Task: estimate the LDA result for FeB-type hafnium monosilicide.
Answer: cell length a 6.777 Å, b-axis length 3.722 Å and unit-cell edge length c 5.165 Å
Experiment gives it a = 6.889, b = 3.772, c = 5.223 Å (diffraction, on the paper's own axes).